Calculated properties

formula; symmetry; case; functional; remark; result; measured
GeSi2N4; No. 6; cerium incorporated on the silicon sublattice (site 1 of 4), substituted fraction x = 1/12; r²SCAN; doubtful: it includes the strain energy of another functional's geometry; ΔE_sub 1.87 eV; -
SnSiO4; No. 65; (010) surface, 9.7 Å thick layer; HSE06@PBE; -; electron affinity 5.25 eV; -
Ge2N2O; No. 36; neutral oxygen vacancy defect, simulation box of 30 atoms; GGA-PBEsol; -; "average outward breathing displacement of the defect's nearest neighbours -0.265 angstrom; displacement d_max of the most displaced host atom 0.300 angstrom"; -
Ir4Ni4Ge3Si5; No. 6; -; GGA-PBEsol; -; average volume per atom 13.6 Å3/atom; -
monoclinic HfO2; -; (010) surface, 5.2 Å thick layer; GGA-PBE; -; VBM depth below vacuum 3.67 eV; -
CrVP2; Imm2; (010) surface, 9.4 Å film; WC; doubtful; workfunction 4.80 eV; -
Zn2SeTe; No. 156; (11-20) surface, 8.4 Å thick layer; HSE06@PBE; -; VBM depth below vacuum 6.04 eV; -
NbSn2Se6; No. 12; free-standing 2D crystal, 2 ML; PBE+D3(BJ); -; workfunction 5.39 eV; -
Hf2InC MAX phase; P63/mmc; (10-10) surface, 14.4 Å film; vdW-DF-cx; -; workfunction 3.17 eV; -
antifluorite Mg2Si; -; (110) surface, 4.5 Å thick layer; SCAN; doubtful: it includes the strain energy of another functional's geometry; E_surf 0.83 J m-2; -
cubic SrF2; -; (311) surface, 8.8 Å thick layer; HSE06@PBE; -; theoretical band gap Eg 7.07 eV; -
PtSn4; No. 68; -; GGA-PBE; -; near-Fermi-level density of states (DOS, window half-width ≈ 0.2 eV) 0.310 states/eV per atom; -
LiHg2Bi; No. 225; neutral lithium on the mercury site, simulation box of 32 atoms; GGA-PBEsol; -; near-Fermi-level density of states (DOS, window half-width ≈ 0.4 eV) 0.339 states/eV per atom; -
HfZrO4; No. 11; (010) surface, 5.4 Å thick layer; GGA-PBE; doubtful: it includes the strain energy of another functional's geometry; E_surf 1.56 J m-2; -
K2PdO2; Immm; -; LDA; -; average volume per atom 16.0 Å3/atom; -
alpha-Ga2O3; No. 167; (0001) surface, 6.8 Å thick layer; GGA-PBE; -; VBM depth below vacuum 7.07 eV; -
VNi3Te8; No. 12; -; rVV10; -; total magnetic moment per atom 0.15 μB/atom; -
AuGaPAs; No. 160; (11-20) surface, 3.9 Å thick layer; GGA-PBEsol; -; near-Fermi-level density of states (DOS, window half-width ≈ 0.2 eV) 0.418 states/eV per atom; -
V4GaS8; F-43m; -; GGA-PBE; -; "spin polarization around the Fermi energy -28.37 %; highest spin magnetic moment among all atomic sites 1.168 μB"; V4GaS8 (rhombohedral lacunar spinel, R3m): ordered moment = 0.22 μB (for V, 1.5 K, powder neutron diffraction)
Ge; -; (001) surface, 14.4 Å thick hydrogen-passivated film; GGA-PBE; -; "centre-to-centre vertical distance between the film's highest and lowest atoms other than hydrogen 12.82 angstrom; minimum interatomic distance excluding H atoms 2.469 angstrom"; -
InAlS3; No. 155; mercury incorporated on the aluminum sublattice, substituted fraction x = 1/6; r²SCAN; doubtful: it includes the strain energy of another functional's geometry; ΔE_sub 3.88 eV; -
CuPt-ordered In2AsSb; -; (11-20) surface, 8.8 Å thick layer; vdW-DF-C09; -; electron affinity 3.82 eV; -
Sr2ZnN2; No. 139; aluminum incorporated on the zinc sublattice, substituted fraction x = 1/5; revPBE+D3(BJ); -; "theoretical largest energy gap near the Fermi level 0.237 eV; theoretical highest occupied to lowest unoccupied eigenvalue gap 0.000 eV"; -
CdCl2-type MnCl2; -; free-standing 2D crystal, 1L; HSEsol; not the ground state; electron affinity 3.28 eV; -